[DFT (PBEsol)] K2NbRuO6 in P4/mmm: density of states within about 0.2 eV of the Fermi level = 0.381 states/eV per atom, spin polarisation near the Fermi level = 3.10 %, largest spin moment on one atom = 0.240 μB
[hybrid DFT (HSE06)] hexagonal BN, -0.75% uniaxial deformation along [1-100]: computed band gap = 5.52 eV [measured: unstrained BN (hexagonal, P63/mmc): band gap 5.97 eV (single crystal)]
[rev-vdW-DF2] BaCaNi2Si2 (barium calcium nickel silicide) in P4mm: formation energy = -0.52 eV per atom
[HSE03] Sc-Fe-Rh compound Sc3FeRh2 in P4/mmm (remark: doubtful): lowest optical phonon at the zone centre (negative if imaginary) = 65.00 cm⁻¹
[DFT (PBEsol)] PrAgGa2Al in I-4m2: density = 7.143 g/cm³, mean distance to the nearest neighbour = 2.653 Å, lattice constant a = 4.181 Å, lattice constant c = 11.04 Å, mean distance from the Pr site to its 16 nearest neighbours = 3.330 Å
[PBEsol+D3(BJ)] GaAl2N3 (gallium aluminum nitride) in P4/nmm, -2.4% (110) biaxial strain: computed band gap = 2.25 eV [measured: GaAl2N3 (alloy, P63mc): band gap 4.87 eV (film, optical transmittance and reflectance)]
[DFT (r2SCAN)] NiAs-type BaO in P63/mmc: volume = 20.5 Å³ per atom
[DFT (r2SCAN)] KBiSn2O6 in P4mm: mean electron effective mass = 0.28 electron masses
[DFT (r2SCAN)] GaSbO3 in R3m, at 1.5 GPa: lowest optical phonon at the zone centre (negative if imaginary) = 190.6 cm⁻¹, mean electronic relative permittivity = 4.670, long-wavelength refractive index (mean over directions) = 2.161, birefringence (extraordinary less ordinary index) = -0.097
[DFT (PBEsol)] Pt4AgTi4Cu in Pmm2: formation energy = -0.64 eV per atom
[DFT (r2SCAN)] MgZn2O3 (magnesium zinc oxide) in I4/mmm: mean lattice thermal conductivity at 300 K = 14.48 W/(m K), lattice thermal conductivity across the c axis at 300 K = 16.27 W/(m K), mean lattice thermal conductivity at 300 K with a single isotope of each element = 14.71 W/(m K)
[DFT (PBEsol)] MgAl2TiO6 (magnesium aluminum titanium oxide) in R3, -3.6% uniaxial deformation along [0001]: energy relative to the unstrained cell = 11.34 meV/atom, uniaxial stress, positive in tension = -10.75 GPa
[HISS] AsIn4N3 in P3m1: computed band gap = 0.00 eV
[optB88-vdW] La2PdCuGe2 (lanthanum palladium copper germanide) in P-6m2: density of states within about 0.2 eV of the Fermi level = 0.567 states/eV per atom
[hybrid DFT (HSE06)] YRu2Ge2 (yttrium ruthenium germanide) in I4/mmm: computed band gap = 0.00 eV
[DFT (r2SCAN)] In4Co4BiSb3 (indium cobalt bismuth antimonide) in P-43m, +2% uniaxial deformation along [110]: volume = 19.9 Å³ per atom
[DFT (r2SCAN)] PdRuF6 (palladium ruthenium fluoride) in R-3, -0.5% (0001) biaxial strain (remark: doubtful: two programs disagree under PBEsol): density of states within about 0.2 eV of the Fermi level = 0.551 states/eV per atom
[MN15] CsFH2Sr in P4/mmm: computed band gap = 5.12 eV
[DFT (PBEsol)] Ga2Al2BP5 in R3m, +1.5% biaxial strain in the (10-10) plane, other dimensions held: energy relative to the unstrained cell = 5.902 meV/atom, mean in-plane stress, positive in tension = 3.289 GPa
[HSE06+BSE] TlBiCl6 (thallium bismuth chloride) in P312: binding energy of the lowest direct exciton = 1.188 eV, energy of the lowest bright exciton = 2.751 eV
[DFT (PBEsol)] AlAsGaIn2Sb3 in P1, +1% (001) biaxial strain: volume = 30.2 Å³ per atom
[OFR2] Pt-Ga compound Pt5Ga in P2/m: density of states within about 0.4 eV of the Fermi level = 0.797 states/eV per atom
[PET-OMat-S (machine-learned potential)] Mg-Zr-Ru-Cu compound MgZrRuCu in P4mm: volume = 16.8 Å³ per atom
[DFT (r2SCAN)] zinc blende CdSe, -0.8% uniaxial deformation along [111]: volume = 28.8 Å³ per atom [measured: unstrained CdSe (P63mc): volume 28.05 Å³/atom (diffraction)]
[hybrid DFT (HSE06)] CaYGe2 (calcium yttrium germanide) in Amm2, lattice fixed to that of CaYSi2: computed band gap = 0.00 eV
[PET-MAD-S 1.6 (machine-learned potential)] 8H-CSi, -1.5% uniaxial deformation along [0001]: energy relative to the unstrained cell = 3.757 meV/atom, uniaxial stress, positive in tension = -7.712 GPa
[r²SCAN+D3(BJ)-ATM] Br2Cl2CsOV in C2 (remark: doubtful): hole mass (harmonic mean over directions) = 2.607 m_e
[hybrid DFT (HSE06)] Ir3Se8 (iridium selenide) in R-3: computed band gap = 0.00 eV
[DFT (r2SCAN)] Ba-Sr-Zn-In compound BaSrZn2In2 in P-3m1: density = 5.570 g/cm³, mean distance to the nearest neighbour = 3.057 Å, lattice constant a = 4.898 Å, lattice constant c = 8.397 Å, mean distance from the In site to its 3 nearest neighbours = 2.829 Å
[hybrid DFT (HSE06)] Hf-Co-Au compound HfCo2Au in P4/mmm (remark: doubtful): volume = 15.0 Å³ per atom
[EV93] BaO4S in I41/amd: mean electron effective mass = 0.57 electron masses
[DFT (r2SCAN)] MgLa2ZrO6 (magnesium lanthanum zirconium oxide) in R-3, lattice fixed to that of MgLa2TiO6 (remark: without LO-TO splitting): highest zone-center phonon frequency = 785 cm⁻¹